Computed values

| Formula | Symmetry | System | measured | Theory | Remark | Highest-frequency Γ mode without LO–TO splitting [cm^-1] |
|---|---|---|---|---|---|---|
| Cs3NbO8 | I-42m, #121 | - | highest zone-centre phonon 835 cm⁻¹ (powder, room-temperature Raman) | vdW-DF-cx | without LO-TO splitting | 881 |
| BaPd2As2 | P4/mmm, #123 | - | - | PET-OMat-S (machine-learned potential) | doubtful: it relaxed to a cell whose proportions differ from the given one's by over 8%; without LO-TO splitting | 209 |
| HfZrTi2O8 | Pmm2, #25 | +3.6% [001] uniaxial strain | - | PBEsol | without LO-TO splitting | 692 |
| Ca2Y2CP2 | P-6m2, #187 | - | - | PET-MAD-S 1.6 (machine-learned potential) | without LO-TO splitting | 441 |
| CoNiCu2 | P3m1, #156 | - | - | PET-OMat-S (machine-learned potential) | without LO-TO splitting | 283 |
| MgGeSi2P4 | I-4 | - | - | PET-OMat-S (machine-learned potential) | without LO-TO splitting | 463 |
| In5PdSn2 | Pmm2, #25 | - | - | LDA | without LO-TO splitting | 151 |
| Sr2PdO3 | Immm | +3.6% biaxial strain in the (001) plane | - | r2SCAN | without LO-TO splitting | 568 |
| Ba3SiSe | Pm-3m, #221 | - | - | PBE | without LO-TO splitting | 184 |
| ordered Ta0.5Nb0.5O2 | Cmmm, #65 | - | - | CHGNet 0.3.0 (machine-learned potential) | without LO-TO splitting | 473 |
| zinc-blende Si0.5Ge0.5 | - | - | Si0.5Ge0.5 (diamond-type random alloy, Fd-3m): highest zone-centre phonon 490 cm⁻¹ (film, 300 K, Raman scattering) | PBEsol | without LO-TO splitting | 407 |
| Ti2SiGe | P2/m | -3.6% uniaxial strain along [100], other dimensions held | - | PET-OMat-S (machine-learned potential) | without LO-TO splitting | 370 |